DFT results

| Formula | Space group | Case | Theory | Remark | Result | lab value |
|---|---|---|---|---|---|---|
| Mn₃Co₂Ni | Cmmm, no. 65 | - | PBE | - | D(E) averaged from about 0.2 eV below to about 0.2 eV above EF 0.763 states/eV per atom; spin polarization near the Fermi level 62.95 %; maximum local spin moment 3.089 μB | - |
| Hg₂TeS | Fmmm, no. 69 | - | PBEsol | - | formation energy from the elements 0.12 eV/atom | - |
| Al₄Sb₃As | P-43m, no. 215 | - | LAK | - | electron effective mass 0.19 m0 | - |
| Pb₂SbVO₆ | P4/mmm, no. 123 | - | PET-OMat-S (machine-learned potential) | without LO-TO splitting | highest optical phonon frequency at Γ 649 cm^-1 | - |
| sodium niobate (NaNbO₃) | Amm2, no. 38 | - | r2SCAN | - | calculated electronic band gap 2.49 eV | NaNbO3 (orthorhombic perovskite, Pbcm): band gap = 3.45 eV |
| GeSnS₂Se₂ | - | 2D form | PBEsol | - | electron affinity χ 5.57 eV | - |
| rock-salt HfN | Fm-3m | - | BLYP | - | D(E) averaged from about 0.2 eV below to about 0.2 eV above EF 0.328 states/eV per atom; mean Fermi velocity ⟨vF⟩ 10.27 10⁵ m/s | - |
| BaLa₂TiO₆ | R32, no. 155 | - | PW91 | - | cell volume per atom 18.2 Å³/atom | - |
| Ti₂Sn | P6₃/mmc, no. 194 | -1% isotropic strain within the (0001) plane | PBEsol | doubtful | D(E) averaged from about 0.2 eV below to about 0.2 eV above EF 0.603 states/eV per atom | - |
| MgCdSnGeO₆ | R3, no. 146 | -1.5% isotropic strain within the (0001) plane | PET-OMat-S (machine-learned potential) | - | cell volume per atom 11.2 Å³/atom | - |
| paraelectric lithium niobate | - | - | HSE06@PBE | - | calculated min. direct gap 4.607 eV | LiNbO3 (R3c): smallest direct gap = 4.0 eV (single crystal, 298 K, direct transition) |
| rock-salt hafnium carbide | - | +0.5% isotropic strain within the (001) plane | SevenNet-0 (machine-learned potential) | - | lowest zone-centre optic mode frequency (negative when imaginary) 336.9 cm^-1 | - |
| Ca₃ZnO₄ | R-3m, no. 166 | - | MACE-MPA-0 (machine-learned potential) | - | formation energy from the elements -2.65 eV/atom | - |
| TiMoN₂ | R-3m, no. 166 | - | PET-OMAD-S (machine-learned potential) | - | bulk modulus 296 GPa | - |
| VMo₂GeSi₅ | I4mm, no. 107 | - | PBE | - | D(E) averaged from about 0.2 eV below to about 0.2 eV above EF 0.277 states/eV per atom | - |
| Li₄Mg₂SiSn | Cmm2, no. 35 | -1% axial strain in the [001] direction | PBEsol | - | cell volume per atom 17.2 Å³/atom | - |
| Cd2VPO7 | P21 | - | r2SCAN | - | magnetic moment 0.00 μB/atom | - |
| Cu2S | Pn-3m | +3% biaxial strain in the (001) plane | B3PW91 | - | calculated min. direct gap 2.285 eV | Cu2S (monoclinic low chalcocite, P21/c): smallest direct gap = 1.47 eV (nanostructure, film, UV-visible reflectance) |
| YCoGa₅ | P4/mmm, no. 123 | +3% isotropic strain within the (001) plane | PET-OMAD-S (machine-learned potential) | - | E_strain 15.81 meV per atom; half-trace of the in-plane stress tensor (compression negative) 4.549 GPa | - |
| MgIn2SbP | P63mc | - | MACE-MPA-0 (machine-learned potential) | - | bulk modulus 44 GPa | - |
| W₂TiVO₈ | Immm, no. 71 | - | PBE | not the ground state; without LO-TO splitting | highest optical phonon frequency at Γ 716 cm^-1 | - |
| PrAlSn | I4₁md, no. 109 | -3% isotropic strain within the (001) plane | PBE | - | cell volume per atom 25.5 Å³/atom | - |
| zirconium molybdate (ZrMo₂O₈) | - | 2D form, uniaxially strained in-plane by +3.2%, normal to a shortest lattice vector, remaining dimensions unchanged | PBEsol | - | electron effective mass 0.63 m0 | - |
| Mo2Co2NiSi4 | P3m1 | - | PBEsol | - | cell parameter a 3.746 angstrom; unit-cell parameter c 9.959 angstrom; ρ 6.596 g/cm3; mean nearest-neighbour (NN) spacing 2.314 angstrom | - |
| B-tantalum pentoxide | C2/c, no. 15 | +2.4% isotropic strain within the (001) plane | PBEsol | - | E_strain 10.92 meV per atom; half-trace of the in-plane stress tensor (compression negative) 6.275 GPa | - |
| HfMoO₅ | Pm, no. 6 | +3% axial strain in the [100] direction | PET-OMAD-S+D3(BJ) (machine-learned potential) | - | E_strain 4.914 meV per atom; uniaxial tensile stress (negative in compression) 3.827 GPa | - |
| LaCrTeO₆ | P-31c, no. 163 | +2.25% axial strain in the [11-20] direction | r2SCAN | - | cell volume per atom 13.5 Å³/atom | - |
| InGa₃AlAs₅ | Imm2, no. 44 | - | HSEsol | - | calculated min. direct gap 0.917 eV | - |
| Na2CdSe2O6 | R-3m | - | revTPSS | - | cell volume per atom 14.9 Å³/atom | - |
| zinc tin arsenide (ZnSnAs₂) | P-4m2, no. 115 | - | LDA | - | cell volume per atom 24.9 Å³/atom | ZnSnAs2 (I-42d): volume = 25.04 Å³/atom (diffraction) |
| MgCdZn₄O₆ | P2/m, no. 10 | +0.8% isotropic strain within the (001) plane | MACE-MPA-0 (machine-learned potential) | - | E_strain 1.184 meV per atom; half-trace of the in-plane stress tensor (compression negative) 2.151 GPa | - |
| Y₄As₂Se₃ | P-6m2, no. 187 | - | PBEsol | - | formation energy from the elements -1.44 eV/atom | - |